First-principles data

We ran r2SCAN meta-GGA on the (010) surface of Mg2MnNi2Cu in Cmcm and found that its work function is 3.87 eV.

We ran r2SCAN meta-GGA on GaGeAsO6 in P42nm, no. 102 and found that its bulk modulus is 238 GPa.

We ran r²SCAN+rVV10 on Ba12Ga3AlTe2O24 in Pm and found that its bulk modulus is 93 GPa.

When a (101) slab of Sn12ScCd2Ag3Te18 in P2/m, no. 10 is calculated with RPBE, the adsorption energy of H by RPBE is 0.50 eV, the adsorption energy of CO by RPBE is -0.26 eV and the adsorption energy of H less that of CO by RPBE is 0.76 eV.

When lanthanum orthovanadate in P21/c, no. 14 is calculated with evGW0, the calculated band gap is 6.24 eV. As measured, LaVO4 (P21/c) has a band gap of 3.5 eV (monoclinic monazite, powder).

When AgLa2PO2 in P63/mmc, no. 194 is calculated with DD-r²SCANH with spin-orbit coupling, the excess of the least direct gap over the band gap by DD-r2SCANH is 0.00 eV.

When BeZnSi2N4 in P21, no. 4 is calculated with r2SCAN meta-GGA, the calculated band gap is 4.93 eV.

We ran r2SCAN meta-GGA on GaTi17O36 in I-4m2 and found that its density is 3.94 g/cm³, its energy above competing phases is 32 meV/atom, its cohesive energy is 6.61 eV/atom and its states at Fermi level is 0.27 per eV per atom.

When the (010) surface of Pt3Ga2GeSi3 in Pcca is calculated with r2SCAN meta-GGA, the work function is 4.74 eV.

We ran r2SCAN meta-GGA on Co4NaGeO10 in C2/m, no. 12 and found that its density is 4.23 g/cm³, its energy above competing phases is 54 meV/atom and its cohesive energy is 4.61 eV/atom.

We ran r2SCAN meta-GGA on a (001) slab of AlGaTlRbS4 in C2/c, no. 15 and found that its ionization energy is 5.76 eV.

We ran r2SCAN meta-GGA on AlNi2Er in P63/mmc, no. 194 and found that its shear modulus is 49 GPa and its Young's modulus is 128 GPa.

When a selenium-for-bromine substitution (Se(Br)) in ZnCd2Mg2Li5Te5Br5 in Pmm2, no. 25 is calculated with the study of a defect (r²SCAN, against HSE06's band edges, with one trapped carrier's self-interaction removed), the defect's formation energy in mid-gap, under the growth that favours it is -0.12 eV.

When a (210) slab of pyrochlore gadolinium ruthenate is calculated with r2SCAN meta-GGA (remark: may be polar), the surface energy is 1.72 J/m2.

When barium aluminum oxide in P6322, no. 182 is calculated with r2SCAN meta-GGA, the net moment is 0.00 μB/atom.

We ran r2SCAN meta-GGA on SnCoPa in F-43m, no. 216 and found that its net moment is 0.00 μB/atom.

When SiOS3 in P1 is calculated with r²SCAN+rVV10, the volume is 23.9 Å³/atom.

When a (11-20) slab of Te2Se in P63mc, no. 186 is calculated with r2SCAN meta-GGA (remark: on (11−20), next to Se), the barrier to splitting gaseous H2 in r2SCAN is 1.01 eV, the energy of H2's fragments side by side in r2SCAN is 0.26 eV and the transition-state energy for splitting H2 in r2SCAN is 1.01 eV.

We ran r2SCAN meta-GGA on Ca2HfO4 in Pbam and found that its energy of formation is -3.55 eV/atom.

When the (001) surface of LaScCCl2 in P21/m is calculated with r2SCAN meta-GGA, the ionization energy is 5.90 eV.

When CaMoO3 in Pnma is calculated with r²SCAN+U, the calculated least direct gap is 1.29 eV.

When MgSi2B12 in Aem2, no. 39 is calculated with r2SCAN meta-GGA, the density is 2.48 g/cm³ and the cohesive energy is 5.81 eV/atom.

We ran r²SCAN+rVV10 on cubic perovskite caesium calcium hydride and found that its volume is 19.1 Å³/atom.

When half-Heusler yttrium platinum antimonide is calculated with r²SCAN+rVV10, the density is 9.55 g/cm³ and the cohesive energy is 5.76 eV/atom.